Simulation summary

Calculations on TaFeCoSi in F-43m, cubic with PBEsol (remark: without LO-TO splitting) yield a top zone-centre optical mode of 291 1/cm.

With HSE06, we obtain for xenotime-type GdAsO4 (remark: without LO-TO splitting) a top zone-centre optical mode of 894 1/cm. In experiments on it, the highest zone-centre phonon is 887 cm⁻¹ (polarised Raman).

Calculations on InS in Pnnm with r²SCAN+D3(BJ) (remark: without LO-TO splitting) yield a top zone-centre optical mode of 338 1/cm. In experiments on it, the highest zone-centre phonon is 317.6 cm⁻¹ (single crystal, 300 K, Raman scattering).

Calculations on Ag2ZnSnS4 in I-42m (+0.5% biaxial strain in the (110) plane) with HSE06 (remark: without LO-TO splitting) yield a top zone-centre optical mode of 343 1/cm.

Calculations on FeGa in Pm-3m, cubic with HSE06 (remark: doubtful: the run may have ended in a false, metastable or unconverged electronic or spin state; without LO-TO splitting) yield a top zone-centre optical mode of 158 1/cm.

With r²SCAN, we obtain for IrNi5 in Cmmm, orthorhombic (-0.75% (010) biaxial strain) (remark: without LO-TO splitting) a top zone-centre optical mode of 281 1/cm.

With r²SCAN, we obtain for NaRa2O6Br in Fm-3m, cubic (-1.5% biaxial (001) strain at constant perpendicular cell length) (remark: without LO-TO splitting) a top zone-centre optical mode of 640 1/cm.

With GAM, we obtain for LiFeF6 in P312 (remark: without LO-TO splitting) a top zone-centre optical mode of 595 1/cm.

Calculations on Li2Al2SeS3 in C2, monoclinic with HSE06 (remark: without LO-TO splitting) yield a top zone-centre optical mode of 438 1/cm.

Calculations on Zr2TiNi in P4/mmm with SOGGA (remark: without LO-TO splitting) yield a top zone-centre optical mode of 254 1/cm.

With PBEsol, we obtain for In2GaN3 in I-4m2 (remark: without LO-TO splitting) a top zone-centre optical mode of 608 1/cm.

With PET-OMat-S (machine-learned potential), we obtain for ZnCd3SSe2Te in Cm (+1% uniaxial strain along [010]) (remark: without LO-TO splitting) a top zone-centre optical mode of 249 1/cm.